Calculated properties

- Co4Si in I4/m, No. 87, 120° spiral spin structure: DFT (LDA) highest spin magnetic moment among all atomic sites 0.004 μB, ΔE with respect to the parallel-spin start 19.59 meV per Co atom
- Cu2InNi2Pd in P3m1, No. 156: SevenNet-l3i5 (machine-learned potential) c11 198.1 GPa, c12 112.4 GPa, c13 79.60 GPa, c33 216.0 GPa, c44 13.20 GPa
- B4Cr2GaV in Pmmm, No. 47: DFT-PBEsol mean density of states in a window of roughly ±0.2 eV centred on EF 0.472 states/eV per atom, modulus of rigidity (Hill average) 156.8 GPa, aggregate Young's modulus Y (VRH) 391.4 GPa, Poisson's ratio from the Hill-averaged bulk and shear moduli 0.248, polycrystalline longitudinal sound velocity 8.542 km/s, polycrystalline transverse sound velocity 4.942 km/s
- MgAl2Se2S2 in P-4: TASK calculated energy band gap 4.53 eV
- NaAuTe2 in C2/m, +1% biaxial strain in the (001) plane: DFT (r2SCAN) (remark: doubtful) lattice constant c 6.867 Å, out-of-plane strain ε⊥ for the (001) orientation -1.046 %
- Al3MnSi2Zr3 in P-62m, No. 189: DFT-PBEsol heat of formation -0.65 eV per atom
- HfZr2S4Se2 in P-3m1: DFT-PBEsol (remark: doubtful: it includes the strain energy of another functional's geometry) heat of formation -1.52 eV per atom
- beryllium silicon nitride in Pca21, No. 29: r2SCAN+rVV10 (remark: doubtful: it includes the strain energy of another functional's geometry) ΔE relative to the Pna21 configuration 112.4 meV/atom
- Pd8Ag in I4/mmm: DFT (r2SCAN) volume per atom 15.2 A^3/atom
- FeNi3PdTi3 in P4mm, No. 99: DFT-PBEsol calculated energy band gap 0.00 eV
- YTaN2O in P3221: HLE17 calculated energy band gap 2.03 eV; vs measured: YTaN2O (alloy, Pnma): band gap 2.1 eV (diffuse reflectance)
- Hf2NbS8Zr in P3m1, No. 156: r2SCAN+D3(BJ) unit cell dimension a 3.573 Å, lattice constant c 23.40 Å, density ρ 5.119 g/cc, average nearest-neighbour interatomic distance 2.526 Å, shortest Zr nearest-neighbour distance 2.542 Å, maximum distance from Zr to its first-shell neighbors 2.543 Å
- CoGa3Ge2Sc3 in P-62m, No. 189: DFT (r2SCAN) incompressibility 107 GPa
- BHfZr in P21/m, No. 11, 54% unlike-species pairs, P21/m ordering: DFT (r2SCAN) heat of formation -0.51 eV per atom
- Zr2Nb3Cr in R-3m: PET-OMat-S (machine-learned potential) incompressibility 143 GPa
- BaO8SiV2 in P-3m1, No. 164: DFT-PBEsol ε(0) 11.5
- Cu2MnGeS4 in I-42m: DFT-PBEsol mean density of states in a window of roughly ±0.2 eV centred on EF 0.119 states/eV per atom, near-EF spin polarization 14.21 %, highest spin magnetic moment among all atomic sites 3.948 μB; vs measured: Cu2MnGeS4 (Pmn21): ordered moment 4.3 μB (for Mn, neutron diffraction)
- chalcopyrite-type zinc germanium phosphide, (110) biaxial strain, ε = -1.5%: vdW-DF2 average electron effective mass 0.05 m_0
- OSZn2 in I-42d, No. 122: hybrid DFT (HSE06) calculated energy band gap 2.56 eV; vs measured: ZnO0.5S0.5 (alloy): band gap 2.6 eV (films by pulsed laser deposition and ALD)
- Al2Ga2NP3 in P3m1, No. 156: GFN1-xTB (tight binding) modulus of rigidity (Hill average) 35.02 GPa, aggregate Young's modulus Y (VRH) 90.60 GPa, c11 126.7 GPa, c12 55.23 GPa, c13 39.04 GPa, c33 138.4 GPa
- Ir2Mg2ScTiZn2 in P-4m2, No. 115: DFT (r2SCAN) c33 155.7 GPa, c44 79.53 GPa, Poisson's ratio from the Hill-averaged bulk and shear moduli 0.327, polycrystalline longitudinal sound velocity 4.738 km/s, polycrystalline transverse sound velocity 2.401 km/s, Debye characteristic temperature from elastic data 319.3 K
- Pb2SSe3Zn2 in R3m, No. 160: DFT-PBEsol (remark: without LO-TO splitting) highest Γ-point phonon frequency 247 cm^-1
- Ag8Al3Ga3 in Pm, Pm order with 58% unlike pairs: BLYP mean density of states in a window of roughly ±0.4 eV centred on EF 0.291 states/eV per atom
- KNiO6I in P312, -1.2% uniaxial strain along [0001]: DFT (r2SCAN) strong-absorption onset (α = 10 μm⁻¹) 1.934 eV, reflectance (589 nm) 30.29 %, refractive index n (λ = 589 nm) 3.117, imaginary refractive index (589 nm) 0.967, refractive index n (λ = 193 nm) 1.251, imaginary refractive index (193 nm) 0.640